Simulation summary

SCAN predicts that Ag$_{3}$TeS$_{3}$F [R3m] has a calculated band gap E$_{g}$ of 1.34 eV.
DFT-HSE06 gives RuRhCoAl (11$\bar{2}$0) [P3m1] (8.2 Å film) a calculated band gap E$_{g}$ of 0.00 eV.
HSE03 predicts that the (001) surface of BaCaSn [Pnma] (4.8 Å film) has a calculated band gap E$_{g}$ of 0.61 eV.
DFT-HSE06 predicts that ZrCd (100) [P4/nmm] (9.2 Å film) has a calculated band gap E$_{g}$ of 0.00 eV.
mBEEF predicts that Ag$_{4}$Al$_{3}$ [Cm] has a calculated band gap E$_{g}$ of 0.00 eV.
DFT-HSE06 predicts that Mg$_{4}$Pd$_{3}$Cu [C2/m] has a calculated band gap E$_{g}$ of 0.00 eV.
DFT-r2SCAN gives a (100)-cut slab of BeTl$_{2}$SiTe$_{4}$ (about 8 Å thick (on the ordered crystal's own axes), with S for the outermost Te) a calculated band gap E$_{g}$ of 1.07 eV.
vdW-DF-cx gives a sheet of ZrSnSe4 [Pmn21] (3 layers) a calculated band gap E$_{g}$ of 0.00 eV.
DFT-PBEsol predicts that Mn$_{3}$CoSi [P2$_{1}$3] has a calculated band gap E$_{g}$ of 0.00 eV.
DFT-PBEsol predicts that ordered PbS$_{0.25}$Se$_{0.5}$Te$_{0.25}$ (11$\bar{2}$0) [R3m] (8.7 Å film) has a calculated band gap E$_{g}$ of 1.04 eV.
HISS gives TaCo$_{6}$Si$_{6}$ (10$\bar{1}$1) [P6/mmm] (7.3 Å film) a calculated band gap E$_{g}$ of 0.00 eV.
DFT-HSE06 predicts that Ti$_{2}$IrAl$_{8}$ [P4/mmm] has a calculated band gap E$_{g}$ of 0.00 eV.
DFT-HSE06 predicts that Ca4Mg [I4/m] has a calculated band gap E$_{g}$ of 0.00 eV.
AM05 gives Cs$_{2}$SnBr$_{4}$I$_{2}$ [I4/mmm] a calculated band gap E$_{g}$ of 0.94 eV. Experimentally, Cs2SnBr4I2 (alloy, Fm-3m) has an optical gap of 1.63 eV (film, UV-vis-NIR absorption edge).
rev-vdW-DF2 gives WO2F2 [Cmcm] a calculated band gap E$_{g}$ of 2.47 eV.
HISS predicts that CaRuGa$_{2}$ (001) [Pnma] (8.8 Å film) has a calculated band gap E$_{g}$ of 0.00 eV.
r2SCAN+D3(BJ) predicts that WMoSSe3 [P21/m] has a calculated band gap E$_{g}$ of 1.00 eV.
DFT-HSE06 gives Ti$_{3}$RhPt$_{2}$ [P4/mmm] a calculated band gap E$_{g}$ of 0.00 eV.
DFT-HSE06 gives BaPdAg$_{2}$In$_{4}$ (10$\bar{1}$0) [R$\bar{3}$m] (4.0 Å film) a calculated band gap E$_{g}$ of 0.00 eV.
HISS gives a (110)-cut slab of calcium metastannate (CaSnO$_{3}$) (about 12 Å thick (on the ordered crystal's own axes), with Pb for the outermost Ca) a calculated band gap E$_{g}$ of 3.97 eV.
DFT-HSE06 gives SrWO$_{3}$ [Imma] a calculated band gap E$_{g}$ of 0.00 eV.
DFT-HSE06 gives Li$_{3}$Al$_{2}$GaO$_{6}$ [C2/m] a calculated band gap E$_{g}$ of 7.09 eV.
PBEsol+SOC gives U$_{2}$Pt$_{2}$In (100) [P4/mbm] (7.7 Å film) (remark: not the ground state) a calculated band gap E$_{g}$ of 0.00 eV. As measured, bulk U2Pt2In (U3Si2 type, P4/mbm) has a band gap of 0 eV (a metal, no gap).
r2SCAN+rVV10 predicts that Ti$_{5}$WCo$_{4}$ (101) [P4/mmm] (11.8 Å film) has a calculated band gap E$_{g}$ of 0.00 eV.